Calculated properties

Compound & Symmetry & Case & Method & Remark & Bulk modulus K [GPa] & experimental value \\
\hline
ordered Mg$_{0.75}$Zn$_{0.25}$Se & Pm$\bar{3}$m & - & PBEsol+D3(BJ) & - & 74 & - \\
CdAl2Se4 & Fd-3m & - & PBE & - & 63 & CdAl2Se4 (tetragonal, chalcopyrite type, I-4): bulk modulus 52.1 GPa (Birch-Murnaghan fit) \\
Fe$_3$CoPd$_3$Ni$_5$ & Pmm2 & - & MACE-MPA-0 (machine-learned potential) & - & 185 & - \\
AuCu3-type LaSn$_3$ & - & - & PBE & - & 55 & bulk modulus 51.5 GPa (295 K, from elastic constants of the neutron phonon dispersion) \\
W$_2$NbCN$_2$ & Pm & - & MACE-MPA-0 (machine-learned potential) & - & 294 & - \\
ordered In$_{0.5}$Ga$_{0.5}$S$_{0.25}$Se$_{0.75}$ & P3m1 & - & MACE-MPA-0+D3(BJ) (machine-learned potential) & - & 22 & - \\
Mn2Ni5 & Immm & - & MACE-MPA-0 (machine-learned potential) & - & 150 & - \\
Li$_3$PTe$_4$ & I$\bar{4}$2m & - & PET-OMAD-S (machine-learned potential) & doubtful: it relaxed to a cell whose proportions differ from the given one's by over 8% & 22 & - \\
zinc-blende ScN & F-43m & - & r2SCAN & - & 148 & ScN (Fm-3m): bulk modulus 221 GPa (powder, synchrotron XRD in a diamond anvil cell to 53.9 GPa) \\
Sb$_2$SSeI$_2$ & Pmn2$_1$ & - & SevenNet-0+D3(BJ) (machine-learned potential) & - & 21 & - \\
Ta$_2$Nb$_2$C$_3$Si & R3m & - & MACE-MPA-0 (machine-learned potential) & - & 237 & - \\
BiScO$_3$ & P3m1 & using the LuScO$_3$ cell parameters & PET-OMat-S (machine-learned potential) & - & 229 & - \\
γ-Y$_2$Si$_2$O$_7$ & - & - & r2SCAN+rVV10 & - & 145 & bulk modulus 112 GPa (γ, ceramic) \\
TiWMoC$_2$ & R3m & - & PET-OMat-S (machine-learned potential) & - & 232 & - \\
Cs2CuScBr6 & P4/mmm & - & PET-OMAD-S (machine-learned potential) & - & 20 & - \\
CoCu & R$\bar{3}$m & - & WC & - & 203 & - \\
dhcp Al & - & initialized in the P63/mmc phase & revPBE+D3(BJ) & - & 94 & Al (Fm-3m): bulk modulus 75.2 GPa (isothermal) \\
Mn & Im$\bar{3}$m & - & PBE & not the ground state & 250 & Mn (I-43m): bulk modulus 119 GPa (298 K) \\
ordered Hf$_{0.5}$Zr$_{0.5}$B & P4/mmm & using the HfZrC$_2$ cell parameters & PET-MAD-S 1.6 (machine-learned potential) & - & 211 & - \\
K$_2$WCl$_6$ & Fm$\bar{3}$m & - & PBE & - & 12 & - \\
RuCo$_2$Si$_6$ & P$\bar{3}$m1 & - & PET-OMat-S (machine-learned potential) & - & 153 & - \\
ordered SnS$_{0.5}$Se$_{0.5}$ & R$\bar{3}$m & using the Pb$_2$SSe cell parameters & MACE-MPA-0 (machine-learned potential) & - & 35 & - \\
Sn$_3$N$_4$ & I$\bar{4}$3d & - & LDA & - & 108 & Sn3N4 (γ, spinel, Fd-3m): bulk modulus 149 GPa (equation of state) \\
skutterudite RhSb$_3$ & - & - & PBEsol & - & 100 & bulk modulus 95 GPa (skutterudite, powder, 298 K, Birch fit below 10 GPa, B0' fixed at 6, high-pressure XRD) \\